Calculated properties

- tetragonal Ba₂KN₁₁Si₂V₄ (space group P4bm): an optimally tuned hybrid with spin-orbit coupling theoretical band gap 1.90 eV
- phenakite (Be₂O₄Si): HSE06 theoretical band gap 7.88 eV; vs experimental value: band gap 8.5 eV (single crystal, 300 K, estimate from VUV reflection and luminescence excitation spectra)
- orthorhombic KO₆VW (space group P2₁2₁2₁): DD-r2SCANH with spin-orbit coupling theoretical band gap 4.42 eV
- NbMoC2 (space group P63/mmc): r2SCAN theoretical band gap 0.00 eV
- monoclinic La₃Nb₃O₁₄Sr₂ (space group P2₁): HSE06 theoretical band gap 4.56 eV
- triclinic BiF₂O (space group P1̄): HSE06+D3 theoretical band gap 2.42 eV
- Cs4HgGa12Sb6P4 (space group R-3): HSE06 theoretical band gap 0.26 eV
- Co3Si2P4 (space group P21/c): HSE06 theoretical band gap 0.00 eV
- LiAlW7Si13N28 (space group R3): HSE06 theoretical band gap 2.90 eV
- Ba2InHO3 (space group P4/nmm): HSE06 theoretical band gap 3.67 eV
- monoclinic CrFeN₄W₂ (space group P2₁/m): HSE06 theoretical band gap 0.00 eV
- monoclinic Cs₃O₄V (space group P2₁/m): r2SCAN theoretical band gap 4.18 eV
- cinnabar-type HgSe: r2SCAN+rVV10 theoretical band gap 1.03 eV; vs experimental value: HgSe (F-43m): band gap 0.0 eV (zero-gap material)
- Ag3TaS4 (space group Pmn21): HSE06 theoretical band gap 2.35 eV
- monoclinic Al₂BaF₂Mg₃O₁₀Si₂ (space group C2): HSE06 theoretical band gap 6.98 eV
- monoclinic BaHPSr (space group P2₁/c): r2SCAN+rVV10 theoretical band gap 1.55 eV
- SrLa3Mn4Sn4 (space group P4mm): r2SCAN theoretical band gap 0.00 eV
- orthorhombic Ca₂Cl₂O (space group Ibam): HSE06 theoretical band gap 5.69 eV
- orthorhombic Cu₃NiO₆Pd₂ (space group Pmmm): HSE06 theoretical band gap 1.25 eV
- triclinic LaP₃S₁₂SiSn₂Sr (space group P1): HSE06 theoretical band gap 3.05 eV
- hexagonal MgO (space group P6₃/mmc): HSE06 theoretical band gap 6.21 eV; vs experimental value: MgO (NaCl type, Fm-3m): band gap 8.0 eV
- Ba2Sn (space group P63/mmc): HSE06 theoretical band gap 0.00 eV
- tetragonal Cl₄Cs₂I₂Pd (space group I4/mmm): HSE06 theoretical band gap 1.52 eV
- sphene (CaO₅SiTi) (space group C2/c): PBE0 theoretical band gap 5.50 eV